First-principles data

Calculations on trigonal TiSn₂S₂Se₄ (space group P3m1, no. 156) (uniaxial strain ε = -1% along [112̄0]) with PBE+D3(BJ) yield an energy relative to the unstrained cell of 0.814 meV/atom and a uniaxial stress, positive in tension of -1.099 GPa. With vdW-DF-cx, we obtain for wurtzite InN (space group P63mc) (+3% uniaxial strain along [0001], other dimensions held) an energy relative to the unstrained cell of 8.900 meV/atom and a uniaxial stress, positive in tension of 5.850 GPa. Calculations on tetragonal BaCaHfZrO₆ (space group I4̄, no. 82) (+0.5% (100) biaxial strain) with r2SCAN yield an energy relative to the unstrained cell of 0.628 meV/atom and a mean in-plane stress, positive in tension of 1.693 GPa. Calculations on cubic Ge₅SiN₈ (space group F4̄3m, no. 216) with PBEsol yield a volume of 10 Å³/atom. With PBE+D3(BJ), we obtain for monoclinic TaPtAs₂Br₂ (space group Pm, no. 6) (uniaxial strain ε = +1% along [010]) a volume of 22 Å³/atom. With PBE, we obtain for FeCoNi (space group P3m1) a density of states within about 0.2 eV of the Fermi level of 1.191 states/eV per atom, a mean Fermi velocity of 2.482 10⁵ m/s, a spin polarisation near the Fermi level of -70.57 % and a largest spin moment on one atom of 2.485 μB. Calculations on trigonal K₂PtC₂ (space group P3̄m1, no. 164) (+2% equibiaxial strain in (0001), other strain components zero) with PBE yield an energy relative to the unstrained cell of 1.590 meV/atom and a mean in-plane stress, positive in tension of 1.003 GPa. With PBE, we obtain for a 2D sheet of BiSbTe₃ a mean in-plane Young's modulus of the sheet of 52.03 N/m. Calculations on tetragonal Pb₃SnSeTe₃ (space group P4/mmm, no. 123) with LDA (remark: without LO-TO splitting) yield a highest zone-center phonon frequency of 120 cm-1. Calculations on bcc iron (space group Im3̄m, no. 229) with optB88-vdW yield a volume of 11 Å³/atom. When it is measured, the volume is 11.64 Å³/atom (10 K, diffraction). With PBEsol, we obtain for Cu3Bi (space group Fm-3m) a lowest optical phonon at the zone centre (negative if imaginary) of 74.51 cm⁻¹. With PBE, we obtain for TiMn2 (space group P63/mmc) a volume of 13 Å³/atom. Measurements on it find a volume of 13.27 Å³/atom (diffraction). With r2SCAN, we obtain for hexagonal HgBe₂S₃ (space group P6₃mc, no. 186) a mean electron effective mass of 0.27 m_e. Calculations on tetragonal NiMnSb (space group I4̄m2, no. 119) with PBEsol (remark: not the ground state) yield a formation energy of 0.0 eV/atom. With PBE, we obtain for tetragonal RuNiAl₂ (space group P4mm, no. 99) a formation energy of -0.7 eV/atom. With PBE+D3(BJ), we obtain for NaH (space group Fm-3m) (+2% biaxial strain in the (001) plane) a volume of 14 Å³/atom. Experimentally, unstrained NaH (Fm-3m) has a volume of 14.53 Å³/atom (diffraction). With r2SCAN, we obtain for orthorhombic TaGeSi (space group Fdd2, no. 43) (uniaxial strain ε = +1% along [100]) a volume of 15 Å³/atom. Calculations on Mn3Ni20As6 (space group Fm-3m) with PBE yield a volume of 13 Å³/atom. With PBEsol, we obtain for orthorhombic CoCu₃ (space group Cmmm, no. 65) (uniaxial strain ε = +3% along [100]) a lattice constant a of 5.205 Å, a lattice constant b of 7.037 Å, a lattice constant c of 2.458 Å, a density of 9.206 g/cm³, a mean distance to the nearest neighbour of 2.458 Å and a shortest distance from Cu to its first shell of neighbours of 2.458 Å. With SevenNet-0+D3(BJ) (machine-learned potential), we obtain for Cd2ZnO3 (space group Imm2) a volume of 15 Å³/atom. With GW (G0W0 from PBE), we obtain for tetragonal HfZrSe₄ (space group P4̄m2, no. 115) a calculated band gap of 0.7 eV. With HSE06@PBE, we obtain for cubic LAO (space group Pm3̄m, no. 221) (+2.4% equibiaxial strain in (111), other strain components zero) a calculated smallest direct gap of 5.173 eV. Experimentally, unstrained LaAlO3 (rhombohedral perovskite, R-3c) has a band gap of 5.5 eV (single crystal, 300 K, VUV optical absorption). With LDA (VWN), we obtain for rhombohedral LiGaO₂ (lithium gallate) (space group R3̄m, no. 166) (using the LiInO₂ cell parameters) a calculated smallest direct gap of 2.258 eV. When unstrained LiGaO2 (orthorhombic, Pna21) is measured, the band gap is 5.6 eV. Calculations on orthorhombic Sn₂SiGeO₈ (space group Immm, no. 71) with PBEsol yield a lattice constant a of 6.019 Å, a lattice constant b of 6.367 Å, a lattice constant c of 6.491 Å, a density of 6.223 g/cm³, a mean distance to the nearest neighbour of 1.863 Å and a shortest distance from O to its first shell of neighbours of 1.811 Å. Calculations on CuIn4 (space group I4/mmm) (+1.5% uniaxial strain along [100]) with PET-OMAD-S (machine-learned potential) yield a volume of 22 Å³/atom. With PBEsol, we obtain for rhombohedral Ba₂LaRuSe₆ (space group R3̄, no. 148) (at 1.5 GPa) a net magnetic moment of 0.3 μB/atom. Calculations on rhombohedral antimony (space group R3̄m, no. 166) with LDA yield a volume of 30 Å³/atom. Experiment gives it a volume of 30.21 Å³/atom (299 K, diffraction). With BLYP, we obtain for tetragonal MgZr₂N₃Cl (space group P4/mmm, no. 123) a volume of 14 Å³/atom. With PET-OMat-S (machine-learned potential), we obtain for cubic ZrCd₂ (space group Fd3̄m, no. 227) (using the ZrZn₂ cell parameters) a bulk modulus of 250 GPa. With MACE-MPA-0 (machine-learned potential), we obtain for trigonal CaZnSeTe (space group P3m1, no. 156) an elastic constant C44 of 4.28 GPa, a Poisson's ratio (Hill average) of 0.401, a longitudinal speed of sound in a polycrystal of 3.380 km/s, a transverse speed of sound in a polycrystal of 1.375 km/s and an elastic Debye temperature of 144.1 K. With PBEsol, we obtain for trigonal CrWSb₂ (space group P3̄m1, no. 164) (remark: doubtful: it includes the strain energy of another functional's geometry) a formation energy of 0.5 eV/atom. With PBE, we obtain for rhombohedral Mg₂SnGeO₆ (space group R3, no. 146) a mean electron effective mass of 0.27 m_e.